formula & symmetry & system & measured & functional & remark & result \\
\hline
scheelite-type HfGeO4 & - & under biaxial strain of -1.2% in the (110) plane & unstrained HfGeO4 (I41/a): volume = 10.34 Å³/atom (diffraction) & PET-OMAD-S (machine-learned potential) & - & cell volume per atom 10.1 Å^3/atom \\
Fe2Ir4Au3 & C2/m, #12 & - & - & DFT-PBEsol & - & density 18.71 g/cm^3; avg. NN distance rNN 2.661 Å; unit-cell parameter a 8.606 Å; b-axis lattice constant 3.912 Å; lattice constant c 8.169 Å; cell angle beta (conventional cell) 108.2 degrees \\
ilmenite-type LiNbO3 & R-3 & +0.75% uniaxial strain along [1-100] & unstrained LiNbO3 (R3c): smallest direct gap = 4.12 eV (optical absorption) & DFT-HSE06 & - & calculated Eg (direct) 5.590 eV; ΔE vs. the undeformed cell 0.238 meV atom⁻¹; σ_uniaxial (tensile > 0) 1.166 GPa \\
AlB6Sb7 & R3, #146 & - & - & DFT-PBEsol & - & electron effective mass 0.30 m_e \\
AgSn2Te3 & Immm, #71 & - & - & PET-OMat-S (machine-learned potential) & - & E_form -0.21 eV per atom \\
HfGeSn2Se8 & P-1, #2 & - & - & HSE06+D3(BJ) & doubtful & calculated Eg (direct) 0.394 eV \\
NaVS2 & R3m & +2% uniaxial strain along [11-20] & - & DFT-PBEsol & not the ground state & D(E) averaged from about 0.2 eV below to about 0.2 eV above EF 0.947 states/eV per atom; average electron speed at the Fermi level 0.937 10⁵ m/s; near-EF spin polarization 97.77 %; highest spin moment of any atom 1.807 Bohr magnetons; ΔE vs. the undeformed cell -0.654 meV atom⁻¹; σ_uniaxial (tensile > 0) 0.453 GPa \\
L12 VPd3 & - & spin-parallel state & - & DFT-r2SCAN & - & magnetization M 0.35 μB per atom \\
Al8P3Sb5 & P3m1 & on the lattice of Ga8P3Sb5 & - & DFT-PBEsol & doubtful: the gap is so narrow that the bands may be crossed or inverted & calculated Eg (direct) 0.019 eV \\
Cu2GeSe3 & Cmc21, #36 & under biaxial strain of -1.5% in the (010) plane & unstrained Cu2GeSe3 (Cc): volume = 21.48 Å³/atom (293 K, diffraction) & DFT-HSE06 & - & cell volume per atom 21.5 Å^3/atom \\
Fe6TlSn & P4/mmm & - & - & DFT-PBEsol & - & D(E) averaged from about 0.2 eV below to about 0.2 eV above EF 0.915 states/eV per atom; near-EF spin polarization -45.52 %; highest spin moment of any atom 2.557 Bohr magnetons; magnetocrystalline anisotropy energy (MAE, easy axis positive) -0.002 meV atom⁻¹; uniaxial magnetocrystalline anisotropy constant Ku (positive for easy axis) -0.026 MJ/m³; orbital moment m_orb of the most strongly magnetic element 0.070 Bohr magnetons \\
KLiWO4 & I-4, #82 & - & - & DFT-PBEsol & - & E_form -2.19 eV per atom \\
Hf2Pt2S3Se5 & P3m1, #156 & - & - & MACE-MPA-0+D3(BJ) (machine-learned potential) & - & cell volume per atom 21.5 Å^3/atom \\
Au2CuAlTe4 & P1, #1 & - & - & DFT-PBEsol & - & E_form -0.08 eV per atom \\
CrMoB4 & P6/mmm, #191 & - & - & r2SCAN+SOC & - & D(E) averaged from about 0.4 eV below to about 0.4 eV above EF 0.372 states/eV per atom; highest spin moment of any atom 2.167 Bohr magnetons; maximum on-site orbital magnetic moment (absolute value) 0.007 Bohr magnetons \\
TiMn2Se6 & P-3m1, #164 & at 4 GPa & - & r2SCAN+rVV10 & - & cell volume per atom 19.6 Å^3/atom \\
LaLi5 & F-43m, #216 & - & - & AM05 & doubtful: it includes the strain energy of another functional's geometry & E_form 0.08 eV per atom \\
FePtNi4 & C2/m, #12 & - & - & PET-OMat-S (machine-learned potential) & - & cell volume per atom 11.8 Å^3/atom \\
Mn3Fe2Pt & P3m1 & - & - & SCAN & not the ground state & D(E) averaged from about 0.2 eV below to about 0.2 eV above EF 0.870 states/eV per atom; near-EF spin polarization -60.20 %; highest spin moment of any atom 3.786 Bohr magnetons \\
La3YLu2O9 & P3m1, #156 & uniaxial [0001] strain of +1% & - & DFT-HSE06 & - & ⟨ε⊥⟩ -0.245 % \\
monoclinic AgSbS2 & C2/c, #15 & starting from the monoclinic Cc structure & band gap = 1.7 eV (miargyrite) & DFT-r2SCAN & - & calculated Eg (direct) 1.751 eV \\
epsilon1-Cu3Ge & Pmmn, #59 & +2% axial strain along [100] at fixed cross-section & - & DFT-PBEsol & - & D(E) averaged from about 0.2 eV below to about 0.2 eV above EF 0.273 states/eV per atom; ΔE vs. the undeformed cell 2.950 meV atom⁻¹; σ_uniaxial (tensile > 0) 4.119 GPa \\
Al4PAs3 & Amm2, #38 & - & - & PET-OMAD-S+D3(BJ) (machine-learned potential) & - & E_form -0.39 eV per atom \\
O1-NiO2 & - & uniaxial [1-100] strain of -1.6% & - & rVV10 & doubtful: it relaxed to a cell whose proportions differ from the given one's by over 8% & electron effective mass 0.75 m_e \\
U2Rh2In & P4/mbm, #127 & - & - & DFT-r2SCAN & - & magnetization M 0.86 μB per atom \\
Ba2Au3In4Ga & P-4m2, #115 & - & - & PET-OMat-S (machine-learned potential) & without LO-TO splitting & highest-frequency Γ mode without LO–TO splitting 152 cm-1 \\
Ba3CoNb2O9 & P-3m1, #164 & - & ordered moment = 1.02 μB (for Co, 0.244 K, neutron powder diffraction) & DFT (LDA) & - & D(E) averaged from about 0.4 eV below to about 0.4 eV above EF 0.228 states/eV per atom; near-EF spin polarization -97.70 %; highest spin moment of any atom 2.531 Bohr magnetons \\
Hg2Zn5S7 & I-4m2, #119 & under biaxial strain of -1% in the (001) plane & - & PET-MAD-S 1.6+D3(BJ) (machine-learned potential) & - & cell volume per atom 20.8 Å^3/atom \\
InGa2Al3As6 & P3m1 & on the lattice of InGa2Al3P6 & - & DFT-r2SCAN & - & C33 210.1 GPa; C44 30.52 GPa; Voigt-Reuss-Hill Poisson ratio ν_VRH 0.339; polycrystalline P-wave velocity 5.699 km s⁻¹; polycrystalline transverse sound velocity 2.812 km s⁻¹; elastic-constant Debye temperature TD 339.4 K \\
RuIr2Ge & Fm-3m, #225 & - & - & DFT-r2SCAN & doubtful & E_form 0.33 eV per atom \\
zinc-blende GaN & - & uniaxial [110] strain of -1.6% & - & MACE-MPA-0 (machine-learned potential) & - & ΔE vs. the undeformed cell 2.364 meV atom⁻¹; σ_uniaxial (tensile > 0) -4.066 GPa \\
Lu9Al3SO2 & P-3m1, #164 & - & - & SevenNet-l3i5 (machine-learned potential) & - & E_form -1.18 eV per atom \\